Task: estimate the r2SCAN meta-GGA result for Ni<sub>2</sub>Ta<sub>3</sub>Si in No. 227 (P = 10 GPa) (remark: doubtful: the average over energy may be far from the value at the Fermi level itself, and can even change the other way).
Answer: density of states within about 0.4 eV of the Fermi level 0.772 states/eV per atom

Q: What does DFT (PBEsol) give for AlHf<sub>6</sub>SiC<sub>4</sub> in No. 187?
A: The density of states within about 0.4 eV of the Fermi level is 0.257 states/eV per atom.

Task: estimate the DFT (PBEsol) result for Nb<sub>5</sub>TaN<sub>6</sub> in No. 25 ((100)-plane biaxial strain: -0.5%).
Answer: longest distance from Ta to its first shell of neighbours 2.206 Å and strain normal to the (100) plane 0.294 %

Task: estimate the DFT (PBEsol) result for AlAgCo in No. 107.
Answer: volume 13 Å³/atom

Task: estimate the r2SCAN meta-GGA result for hafnium ditelluride (HfTe<sub>2</sub>) in No. 164 (uniaxial [0001] strain of +1.2%).
Answer: density of states within about 0.2 eV of the Fermi level 0.228 states/eV per atom and mean Fermi velocity 4.762 10⁵ m/s

Q: What does DFT (PBE) give for TiSiC<sub>2</sub> in No. 156?
A: The bulk modulus is 182 GPa.

Task: estimate the CHGNet 0.3.0 (machine-learned potential) result for fluorite-type cobalt disilicide in No. 225 (uniaxial [111] strain of -1.2%).
Answer: energy relative to the unstrained cell 0.498 meV/atom and uniaxial stress, positive in tension -0.903 GPa

Task: estimate the PET-OMat-S (machine-learned potential) result for PdNi3Ge4 in Pm (at 4.5 GPa).
Answer: volume 14 Å³/atom

Q: What does DFT (PBE) give for ZrHfSi<sub>2</sub>O<sub>8</sub> in No. 119 ((110)-plane biaxial strain: +1%)?
A: The hole mass (harmonic mean over directions) is 2.342 m_e, the energy relative to the unstrained cell is 2.036 meV/atom and the mean in-plane stress, positive in tension is 3.129 GPa.

Task: estimate the PET-OMAD-S (machine-learned potential) result for Ti<sub>3</sub>Ge<sub>2</sub>Si in No. 194.
Answer: lowest optical phonon at the zone centre (negative if imaginary) 75.23 cm⁻¹

Q: What does DFT (PBE) give for wurtzite SiGe in P63mc (+1.6% biaxial strain in the (10-10) plane)?
A: The lowest optical phonon at the zone centre (negative if imaginary) is 74.91 cm⁻¹.

Task: estimate the MACE-MPA-0 (machine-learned potential) result for NbScH<sub>2</sub> in No. 47 (uniaxial [100] strain of +1.6%) (remark: without LO-TO splitting).
Answer: highest zone-center phonon 1347 cm-1

Q: What does GW (G0W0@PBEsol) give for AlInO<sub>3</sub> in No. 194 (uniaxial [0001] strain of +1%)?
A: The calculated band gap is 4.1 eV.

Task: estimate the r2SCAN meta-GGA result for Zr<sub>2</sub>LaNaO<sub>6</sub> in No. 44.
Answer: density 5.408 g/cm³, mean distance to the nearest neighbour 2.149 Å, lattice constant a 5.807 Å, lattice constant b 8.095 Å, lattice constant c 5.752 Å and shortest distance from Zr to another atom 2.078 Å

Q: What does DFT (PBE) give for BC2As in Pmm2 (+2% biaxial strain in the (100) plane, other dimensions held)?
A: The density of states within about 0.2 eV of the Fermi level is 0.021 states/eV per atom.

Q: What does PBE+D3 give for Zn<sub>3</sub>CdS<sub>2</sub>Te<sub>2</sub> in No. 115 ((001)-plane biaxial strain: +1.6%)?
A: The calculated smallest direct gap is 0.955 eV.

Task: estimate the DFT-LDA result for Hf2GeSn in P3m1.
Answer: calculated band gap 0.0 eV

Task: estimate the MACE-MPA-0 (machine-learned potential) result for WMoN2 in Cc (remark: doubtful).
Answer: volume 10 Å³/atom

Q: What does r2SCAN meta-GGA give for MoVNbO<sub>8</sub> in No. 8 (uniaxial [001] strain of -1%)?
A: The calculated smallest direct gap is 1.921 eV.

Task: estimate the PW91 result for ZrNbN2 in P4/mmm.
Answer: density of states within about 0.2 eV of the Fermi level 0.458 states/eV per atom

Task: estimate the DFT (PBEsol) result for Ni<sub>6</sub>Ge<sub>2</sub>P in No. 189 (+2% biaxial strain in (0001), no Poisson relaxation).
Answer: density of states within about 0.2 eV of the Fermi level 0.236 states/eV per atom, energy relative to the unstrained cell 12.35 meV/atom and mean in-plane stress, positive in tension 8.246 GPa

Q: What does SevenNet-0 (machine-learned potential) give for AlRu<sub>8</sub>Ti<sub>3</sub> in No. 160?
A: The lowest optical phonon at the zone centre (negative if imaginary) is -72.99 cm⁻¹.

Q: What does PBE+U give for Cr2SnO5 in Cmc21?
A: The lattice constant a is 14.45 Å, the lattice constant b is 5.726 Å and the lattice constant c is 5.224 Å.

Task: estimate the PET-OMat-S (machine-learned potential) result for Sn2CGe in P3m1 (+2% uniaxial strain along [0001]).
Answer: volume 23 Å³/atom

Q: What does MACE-MPA-0 (machine-learned potential) give for AlIn<sub>2</sub>N<sub>3</sub> in No. 119 (at the lattice parameters of Ga<sub>2</sub>AlN<sub>3</sub>)?
A: The elastic constant C44 is 45.77 GPa.

Q: What does PW91 give for gray antimony (Sb) ((0001)-plane biaxial strain: +2.25%) (remark: doubtful)?
A: The density of states within about 0.2 eV of the Fermi level is 0.087 states/eV per atom.

Q: What does DFT (PBE) give for HgCdSTe in No. 160 ((0001)-plane biaxial strain: +1.5%)?
A: The volume is 32 Å³/atom.

Task: estimate the r2SCAN meta-GGA result for YCu in Pm-3m.
Answer: density 6.097 g/cm³, mean distance to the nearest neighbour 2.999 Å, lattice constant a 3.463 Å and mean distance from the Y site to its 8 nearest neighbours 2.999 Å
In experiments on it, a = 3.477 Å (300 K).

Task: estimate the r2SCAN meta-GGA result for GeSi3 in Cmcm.
Answer: volume 21 Å³/atom

Q: What does PET-OMAD-S (machine-learned potential) give for In<sub>4</sub>Te<sub>3</sub>S in No. 65?
A: The volume is 29 Å³/atom.

Q: What does LAK give for InB<sub>3</sub>N<sub>2</sub>As<sub>2</sub> in No. 160?
A: The density of states within about 0.2 eV of the Fermi level is 0.068 states/eV per atom.

Task: estimate the DFT (PBEsol) result for TiNbCSi in R3m.
Answer: formation energy -0.7 eV/atom